DFT results

With PBEsol+DMFT at 600 K with a fixed double counting, paramagnetic, we obtain for eta-Nb₃Cr₃C a DMFT bandgap Eg in the PM phase of 0.0 eV, a DMFT mass enhancement of 1.20, a coefficient of the T-linear electronic heat capacity per formula unit in DMFT of 4.6 mJ/(mol K²), a maximum root-mean-square z component of the instantaneous local moment in DMFT of 2.06 μB and a DMFT long-time local moment along one axis in the paramagnetic state, maximum over sites of 0.20 μB.
With HSE06, we obtain for Ga4SnO8 (C2/m) a computed minimum direct energy gap of 4.09 eV.
With r²SCAN+rVV10, we obtain for NaYCl₄ (sodium yttrium chloride) (P1̄, triclinic) an atomic volume of 24.3 Å^3/atom.
Calculations on Zn₃Ta₂O₈ (zinc tantalum oxide) (C2/c, monoclinic) with the RPA on the volume (on r²SCAN's orbitals) yield a volume in the random-phase approximation of 12.30 Å^3/atom. In the lab, it shows a volume of 12.26 Å³/atom (diffraction).
With r²SCAN+rVV10, we obtain for the (20-1) surface of Ag2PdP2O7 (C2/c) a surface energy γ of 0.72 J m-2.
Calculations on MgFe3O5 (Cmcm) with r²SCAN+U yield an enthalpy of formation of -1.89 eV/atom.
Calculations on YPtAs (yttrium platinum arsenide) (P6₃/mmc, hexagonal) with r2SCAN yield an atomic volume of 20.2 Å^3/atom.
With r²SCAN+rVV10, we obtain for ZrSn (Fm-3m) a ρ of 7.07 g cm⁻³, a cohesive energy of the solid of 5.18 eV/atom and a total DOS at the Fermi energy of 0.239 per eV per atom.
With r²SCAN+U, we obtain for V3(PO4)4 (P21/c) an atomic volume of 12.5 Å^3/atom.
With derived from r²SCAN and from diffusion Monte Carlo on cohesion (with LDA's fixed nodes), we obtain for orthorhombic YAlO₃ a cohesive energy per unit volume from diffusion Monte Carlo of 0.677 eV/Å³.
Calculations on Y2Te5O13 (P-1) with G0W0 with the Bethe-Salpeter equation (from r²SCAN) yield a computed optical energy gap from BSE on top of G0W0 of 4.31 eV, a G0W0-BSE energy of the first direct exciton of 4.37 eV and a computed excitonic binding energy entering the optical bandgap of 0.62 eV.
With HSE06, we obtain for MgGa2SnN4 (I-42m) a computed minimum direct energy gap of 2.40 eV.